Simulation summary

- AgAlNF [P3m1]: optB88-vdW theoretical bandgap 0.0 eV
- indium monophosphide (InP), +3% biaxial strain in the (001) plane: RPBE (remark: without LO-TO splitting) maximum zone-center phonon frequency (no LO-TO splitting) 263 cm-1 [lab value: unstrained InP (zinc blende (B3), F-43m): highest zone-centre phonon 306.9 cm⁻¹ (confocal micro-Raman)]
- tetragonal Ag4HfSe2S2 [P-421m]: SevenNet-0 (machine-learned potential) mean atomic volume 26 Å^3/atom
- monoclinic Sc2InN3 [C2/m], -0.8% biaxial strain in the (001) plane: LDA distance from N to its farthest first-shell neighbor 2.362 Å, relative change in the (001) interplanar spacing 0.569 %
- K2ZrO3 [Pnma]: LDA hole effective mass (harmonic mean over directions) 2.421 m₀
- monoclinic Li2MnO2F [Cc], -1% biaxial strain in the (001) plane: PBEsol distance from O to its farthest first-shell neighbor 2.237 Å, relative change in the (001) interplanar spacing 0.481 %
- monoclinic GaAl2N3 [Pm], +0.5% uniaxial strain along [010]: PET-MAD-S 1.6 (machine-learned potential) mean atomic volume 11 Å^3/atom
- tetragonal MgGeSi2N4 [I-4]: r²SCAN mean atomic volume 11 Å^3/atom
- InSbSeTe2 [R3m], -1.5% uniaxial strain along [1-100]: PET-OMat-S+D3(BJ) (machine-learned potential) total energy per atom referenced to zero strain 0.872 meV per atom, uniaxial stress σ (positive in tension) -0.606 GPa
- tetragonal K2ClF [P4/mmm]: r²SCAN theoretical minimum direct band gap 5.624 eV
- rhombohedral aluminum trifluoride: PBE static relative permittivity 5 [lab value: static permittivity 6]
- Si2C3 [I-4m2], +2.4% uniaxial strain along [001]: GFN1-xTB (tight binding) (remark: doubtful) hole effective mass (harmonic mean over directions) 1.040 m₀
- tetragonal Ba2HgFeS4 [P4/mmm]: PBE (remark: doubtful: it includes the strain energy of another functional's geometry) formation enthalpy -1.1 eV per atom
- LiCuInGaO4 [P3m1]: r²SCAN theoretical bandgap 0.4 eV
- cubic lithium nickel dioxide (LiNiO2) [Fd-3m]: PBEsol mean atomic volume 8 Å^3/atom
- orthorhombic ordered NiGe0.5Si0.5 [Pmn21], +1.5% biaxial strain in the (001) plane: PBE mean atomic volume 13 Å^3/atom